{"compound": "orthorhombic Au1 K3 O2", "space_group": "Ibam", "method": "DFT-r2SCAN", "cell volume per atom [Å^3/atom]": 20}
{"compound": "hexagonal As1 Ba1 Na1", "space_group": "P-62m", "method": "DFT-r2SCAN", "cell volume per atom [Å^3/atom]": 30}
{"compound": "zinc blende boron phosphide", "space_group": "F-43m", "method": "DFT-r2SCAN", "cell volume per atom [Å^3/atom]": 12, "experimental value": "volume = 11.77 Å³/atom (diffraction)"}
{"compound": "trigonal Ge1 O6 Pd1 Te1", "space_group": "P-31c", "method": "DFT-r2SCAN", "cell volume per atom [Å^3/atom]": 11}
{"compound": "hexagonal cesium manganese bromide (CsMnBr3)", "space_group": "P63/mmc", "method": "r2SCAN+U+rVV10", "cell volume per atom [Å^3/atom]": 32, "experimental value": "volume = 32.76 Å³/atom (diffraction)"}
{"compound": "triclinic Ag1 Al3 S5", "space_group": "P1", "method": "r2SCAN+rVV10", "cell volume per atom [Å^3/atom]": 21}
{"compound": "hexagonal chromium nitride (CrN)", "space_group": "P63/mmc", "system": "spin-paired calculation", "method": "DFT-PBE", "cell volume per atom [Å^3/atom]": 8, "experimental value": "CrN (Fm-3m): volume = 8.92 Å³/atom (diffraction)"}
{"compound": "monoclinic Co1 K1 O6 Si2", "space_group": "C2", "method": "DFT-r2SCAN", "cell volume per atom [Å^3/atom]": 15}
{"compound": "BaH2", "space_group": "P4/nmm", "method": "r2SCAN+rVV10", "cell volume per atom [Å^3/atom]": 18, "experimental value": "BaH2 (Pnma): volume = 18.54 Å³/atom (diffraction)"}
{"compound": "BaIn2", "space_group": "Imma", "method": "DFT-r2SCAN", "cell volume per atom [Å^3/atom]": 33}
{"compound": "monoclinic Ag1 O4 Tl2 V1", "space_group": "P21/m", "method": "r2SCAN+rVV10", "cell volume per atom [Å^3/atom]": 17}
{"compound": "orthorhombic O3 Pt1 Sr2", "space_group": "Immm", "method": "DFT-HSE06", "cell volume per atom [Å^3/atom]": 15}